DFT results

PBE+D3(BJ) predicts that trigonal Mo2Se3Te in P3m1 (-1.5% uniaxial strain along [11-20], other dimensions held) has an energy relative to the unstrained cell of 2.627 meV/atom and a uniaxial stress, positive in tension of -2.760 GPa. DFT (PBEsol) predicts that trigonal VMoN2 in P-3m1 (-3% biaxial strain in the (0001) plane) has a lowest optical phonon at the zone centre (negative if imaginary) of 242.3 cm⁻¹. DFT (PBEsol) predicts that orthorhombic ScVSiGe in Pmc21 (-2.4% biaxial strain in the (100) plane) has an energy relative to the unstrained cell of 12.56 meV/atom and a mean in-plane stress, positive in tension of -5.590 GPa. r2SCAN meta-GGA predicts that trigonal ZnS in P3m1 (-3.6% biaxial strain in the (0001) plane, other dimensions held) (remark: doubtful) has an energy relative to the unstrained cell of 33.16 meV/atom. PET-OMat-S (machine-learned potential) predicts that hexagonal SbTaC2 in P63mc has a volume of 20.8 Å³ per atom. DFT (PBE) predicts that a sheet of MoTe2 has an electron affinity of 3.72 eV. In the lab, unstrained BN (hexagonal, AA' stacking, P63/mmc) shows a highest zone-centre phonon of 1366 cm⁻¹ (Raman spectroscopy). rev-vdW-DF2 predicts that hexagonal BN in P-6m2 (-0.5% uniaxial strain along [11-20]) (remark: without LO-TO splitting) has a highest zone-center phonon of 1359 cm⁻¹. DFT (PBEsol) predicts that monoclinic In2Al5AsSb4P2 in Cm (+0.5% uniaxial strain along [100]) has a longest distance from P to its first shell of neighbours of 2.584 Å and a mean transverse strain of -0.162 %. DFT-LDA gives AlGaSb2 in P-4m2 a hole mass (harmonic mean over directions) of 0.104 m_e. Measurements on unstrained CrTe1.6 (alloy, C2/m) find a saturation moment per atom of 0.9231 μB (saturation magnetization). DFT (PBE) gives Cr5Te8 in C2/m (+1% biaxial strain in the (001) plane) a magnetic moment of 0.65 μB per atom. vdW-DF-C09 gives orthorhombic ZnScZr2 in Pmm2 (at 6 GPa) a calculated band gap of 0.00 eV. Experiment gives GeO2 (P42/mnm) a volume of 9.23 Å³/atom (diffraction). PET-OMat-S+D3(BJ) (machine-learned potential) predicts that hexagonal GeO2 in P6322 has a volume of 17.6 Å³ per atom. DFT-LDA predicts that rhombohedral AlCu in R-3m (-0.5% biaxial strain in the (10-10) plane) (remark: doubtful) has a mean Fermi velocity of 7.819 10⁵ m/s. DFT (PBE) predicts that orthorhombic Pb2ZrTiO6 in Amm2 has a volume of 14.1 Å³ per atom. PET-MAD-S 1.6 (machine-learned potential) predicts that orthorhombic Ti4V3MoN4 in Pmm2 has a lowest optical phonon at the zone centre (negative if imaginary) of 139.6 cm⁻¹. DFT (PBEsol) predicts that hexagonal VSe in P63mc has a magnetic moment of 1.50 μB per atom.